TeClF3 (space group No. 76) was studied in r2SCAN+rVV10, where its volume per atom equals 21.8 A^3/atom.
In experiments on LaTe (Fm-3m), the volume is 33.22 Å³/atom (diffraction). LaTe (lanthanum monotelluride) (space group No. 194) was studied in r2SCAN+rVV10, where its volume per atom equals 34.5 A^3/atom.
Within r2SCAN meta-GGA, K3Li2GaF9 (space group P-3m1) is found to have a volume per atom of 12.4 A^3/atom.
intermetallic La2Rh3Al9 (space group No. 15) was studied in r2SCAN meta-GGA, where its volume per atom equals 17.5 A^3/atom.
In the lab, C4H8Cl2GeO2 (C2/c) shows a volume of 11.36 Å³/atom (173 K, diffraction). Within r2SCAN+rVV10, C4H8Cl2GeO2 (space group No. 15) is found to have a volume per atom of 11.0 A^3/atom.
Within r2SCAN+rVV10, the strontium mercury iodide SrHgI2 (space group No. 166) is found to have a volume per atom of 44.8 A^3/atom.
Experimentally, LaSiAs3 (Pbca) has a volume of 23.89 Å³/atom (diffraction). LaSiAs3 (space group No. 33) was studied in r2SCAN meta-GGA, where its volume per atom equals 24.4 A^3/atom.
Within r2SCAN+rVV10, the calcium yttrium magnesium selenide Ca3Y3MgSe8 (space group No. 166) is found to have a volume per atom of 25.7 A^3/atom.
In the lab, Er2CoSi2 (C2/m) shows a volume of 18.35 Å³/atom (diffraction). Within r2SCAN meta-GGA, the erbium cobalt silicide Er2CoSi2 (space group No. 12) is found to have a volume per atom of 18.2 A^3/atom.
Within r2SCAN meta-GGA, La2C2S (space group No. 15) is found to have a volume per atom of 20.8 A^3/atom.
Within r2SCAN meta-GGA, NaSbO2F2 (space group No. 14) is found to have a volume per atom of 12.6 A^3/atom.
intermetallic ScV6Sn4 (space group No. 166) was studied in r2SCAN meta-GGA, where its volume per atom equals 17.5 A^3/atom.
Within r2SCAN meta-GGA, the rhodium beryllium arsenide Rh6Be5As (space group No. 65) is found to have a volume per atom of 11.1 A^3/atom.
Within r2SCAN+rVV10, BaYAuSeS2 (space group No. 63) is found to have a volume per atom of 25.0 A^3/atom.
the cesium mercury gold sulfide CsHgAuS2 (space group No. 67) was studied in r2SCAN+rVV10, where its volume per atom equals 28.1 A^3/atom.
TlCrGeCl6 (space group No. 149) was studied in r2SCAN+U+rVV10, where its volume per atom equals 28.0 A^3/atom.